First-principles data

Ba2CuAuO4 [P4/mmm], (100) plane strained biaxially by -3%, remaining dimensions unchanged by GGA-PBEsol (remark: doubtful) -> near-Fermi-level density of states (DOS, window half-width ≈ 0.2 eV) 0.623 states/eV per atom
TaTe2H [R3m] by HSE06+D3 -> calculated energy band gap 1.80 eV
In6GaAlSb8 [R3m] by PET-OMAD-S (machine-learned potential) -> G_VRH 21.58 GPa, Hill-averaged Young's modulus 55.35 GPa, elastic tensor component C11 73.94 GPa, elastic tensor component C12 25.80 GPa, elastic tensor component C13 24.76 GPa, elastic tensor component C33 83.59 GPa
Ti4NiPd [P4/mmm] by r²SCAN -> lowest zone-center optical phonon frequency (negative if imaginary) 110.4 cm^-1
YInAl2N4 [I-4] by DFT-LDA -> V/N 12.8 A^3/atom
HgZn2Te3 [P3m1], shear strain of +2.4% between the [1-100] and [11-20] directions by r²SCAN (remark: without LO-TO splitting) -> ω_max(Γ) 184 cm^-1
Na2ZnSnSeS3 [Cm] by HSE -> calculated minimum direct band gap 2.206 eV
In2Si2O7 [C2/m], +2% uniaxial strain along [001], other dimensions held by GGA-PBEsol (remark: without LO-TO splitting) -> ω_max(Γ) 1103 cm^-1; vs observed: unstrained In2Si2O7 (C2/m): highest zone-centre phonon 1175 cm⁻¹ (infrared spectroscopy)
Pb3GeS4 [Amm2] by r²SCAN -> density ρ 6.816 g/cm^3, mean nearest-neighbour (NN) spacing 2.605 Å, a-axis lattice constant 8.358 Å, b-axis length 4.088 Å, c 11.73 Å, average distance from the Ge site to its first coordination shell 2.327 Å
rock-salt CaTe [Fm-3m], +3% biaxial strain in the (110) plane by OFR2 -> strain energy 13.18 meV atom⁻¹, average in-plane stress (tensile positive) 2.298 GPa
potassium hexachloroniobate(V) [R-3], P = 8 GPa by GAM (remark: without LO-TO splitting) -> ω_max(Γ) 387 cm^-1
Ba2HFI2 [P-4m2] by DFT-LDA (remark: doubtful: it includes the strain energy of another functional's geometry) -> E_form -2.34 eV/atom
YAgSe2 [P-3m1] by DFT-LDA -> lowest zone-center optical phonon frequency (negative if imaginary) 57.93 cm^-1
magnesium orthosilicate [I-42d] by RS-DDH -> calculated energy band gap 8.25 eV; vs observed: Mg2SiO4 (forsterite, Pnma): band gap 8.7 eV (300 K, normal-incidence specular reflectance)
half-Heusler TiIrAs [F-43m], P = 2 GPa by vdW-DF-C09 (remark: without LO-TO splitting) -> ω_max(Γ) 258 cm^-1
Rb2NaAgTiSe4 [C222] by rVV10 -> V/N 31.3 A^3/atom
Ba2SrSO6 [Fm-3m], at 4.5 GPa by r²SCAN (remark: without LO-TO splitting) -> ω_max(Γ) 776 cm^-1
Cd4S3Se [R3m] by GGA-PBEsol -> E_form -0.62 eV/atom
Ti2MoAl [P4/mmm] by GGA-PBEsol -> elastic tensor component C13 99.74 GPa, elastic tensor component C33 210.6 GPa, elastic tensor component C44 53.18 GPa, isotropically averaged Drude plasma energy 4.213 eV, ωp (basal plane) 4.534 eV, ωp ∥ c 3.484 eV
CsZn4P2As [P4/mmm] by PBEsol+SOC (remark: doubtful: differences from other cells or methods may come from unequal k-meshes, smearings or other settings) -> elastic tensor component C44 21.42 GPa
AgAu4Sn [F-43m] by DFT-LDA -> calculated energy band gap 0.00 eV
Ti2Te [P6_3/mmc] by r²SCAN -> E_form -0.34 eV/atom
Hf3NbGa2N2 [P3m1] by r²SCAN -> density ρ 10.97 g/cm^3, mean nearest-neighbour (NN) spacing 2.375 Å, a-axis lattice constant 3.180 Å, c 13.76 Å, average Hf-site bond length (3 nearest neighbors) 2.223 Å
Ga2FeAsS3 [Cm], using the Ga2AlAsS3 cell parameters by HSE -> net magnetic moment μ 0.71 μ_B/atom
Ca4TaNbN6 [C2] by DFT-LDA (remark: doubtful: it includes the strain energy of another functional's geometry) -> E_form -1.54 eV/atom
Sn2TiO4 [P-3m1] by HSE -> calculated minimum direct band gap 2.878 eV; vs observed: Sn2TiO4 (P42/mbc): band gap 1.5 eV (powder, surface photovoltage spectroscopy)
LiTlRuH6 [P312] by GGA-PBEsol -> bulk modulus B 40 GPa
copper gallium oxide [I-42d] by r²SCAN -> V/N 11.7 A^3/atom; vs observed: CuGaO2 (R-3m): volume 11.32 Å³/atom (diffraction)
NbNi2Mg [P4/mmm] by r²SCAN -> ρλ perpendicular to the c-axis 11.55 10⁻¹⁶ Ω m², ρ0λ along c 15.54 10⁻¹⁶ Ω m²
Ru4NiPd3P4 [P-43m] by r²SCAN -> E_form -0.53 eV/atom
Zr2AuB2 [Cmmm] by HSE -> calculated energy band gap 0.00 eV
Na2BaPtO4 [I-4m2] by r²SCAN -> V/N 15.3 A^3/atom